Calculated properties

PBEsol predicts that monoclinic Ge$_2$Sb$_2$Se$_2$Te$_3$ in Cm has a volume of 28 Å^3/atom.
GFN1-xTB (tight binding) gives hexagonal RePt$_9$ in P-6m2 (remark: doubtful: it relaxed to a cell whose proportions differ from the given one's by over 8%) a volume of 17 Å^3/atom.
PBEsol predicts that alpha-quartz SiO$_2$ (+2.4% uniaxial deformation along [0001]) has a volume of 13 Å^3/atom. When unstrained SiO2 (P3221) is measured, the volume is 12.58 Å³/atom (298 K, diffraction).
PBE predicts that orthorhombic TiZr$_3$O$_8$ in C222 has a volume of 14 Å^3/atom.
PBE predicts that tetragonal Hf$_2$Ni$_2$Sn in P4/mbm (+2.25% uniaxial deformation along [100]) has a volume of 17 Å^3/atom.
RPBE+U gives orthorhombic MnSeO$_4$ in Cmcm (AFM stacking of FM (001) layers) a volume of 15 Å^3/atom. As measured, MnSeO4 (Pnma) has a volume of 13.39 Å³/atom (diffraction).
PET-MAD-S 1.6+D3(BJ) (machine-learned potential) predicts that In2AlP3 in P3m1 (+1.6% uniaxial strain along [0001]) has a volume of 24 Å^3/atom.
PET-MAD-S 1.6+D3(BJ) (machine-learned potential) predicts that monoclinic SiBr$_4$ in P2$_1$/c (biaxially strained by +1% in the (100) plane) has a volume of 34 Å^3/atom. In the lab, unstrained SiBr4 (P21/c) shows a volume of 33.91 Å³/atom (147 K, diffraction).
PBEsol predicts that tetragonal PbSnSeTe in P4/mmm (+1% uniaxial deformation along [110]) has a volume of 30 Å^3/atom.
PET-OMat-S (machine-learned potential) predicts that anti-CdI2-type Ag$_2$O has a volume of 15 Å^3/atom. When Ag2O (Pn-3m) is measured, the volume is 17.98 Å³/atom (diffraction).
PET-OMAD-S (machine-learned potential) gives ScInAlN3 in I4mm (+1% uniaxial strain along [110]) a volume of 11 Å^3/atom.
LAK predicts that In2Te5 in I4/m has a volume of 39 Å^3/atom. In experiments on In2Te5 (C2/c), the volume is 35.19 Å³/atom (diffraction).
rVV10 gives PbSnO2 in Cmc21 a volume of 19 Å^3/atom.
PET-MAD-S 1.6 (machine-learned potential) gives zinc-blende GaSb in F-43m a volume of 29 Å^3/atom.
LDA predicts that cubic SrTiO$_3$ (-1% uniaxial deformation along [110]) has a volume of 11 Å^3/atom. Experiment gives unstrained SrTiO3 (Pm-3m) a volume of 11.85 Å³/atom (diffraction).
PET-OMat-S (machine-learned potential) predicts that rhombohedral HgZnSTe in R3m has a volume of 28 Å^3/atom.
PBE+U predicts that monoclinic Cs$_2$Rb$_2$Mn$_2$O$_5$ in C2/c has a volume of 23 Å^3/atom.
PET-MAD-S 1.6+D3(BJ) (machine-learned potential) predicts that rhombohedral HgZnS$_2$ in R3m has a volume of 22 Å^3/atom.
PBEsol gives tetragonal Pb$_2$CoHgO$_4$ in P4/mmm a volume of 16 Å^3/atom.
MACE-MPA-0 (machine-learned potential) predicts that MoZr2TiSi8 in Amm2 has a volume of 15 Å^3/atom.
r2SCAN gives monoclinic HfZrSn$_2$S$_8$ in C2/m a volume of 24 Å^3/atom.
r2SCAN predicts that InGaPAs in P3m1 (+2.4% biaxial strain in the (0001) plane) has a volume of 25 Å^3/atom.
TPSS gives cubic Ca$_3$CTe in Pm-3m a volume of 25 Å^3/atom.
rigid-ion Morse (force field) gives SrCaZr2O6 in P4/mmm a volume of 14 Å^3/atom.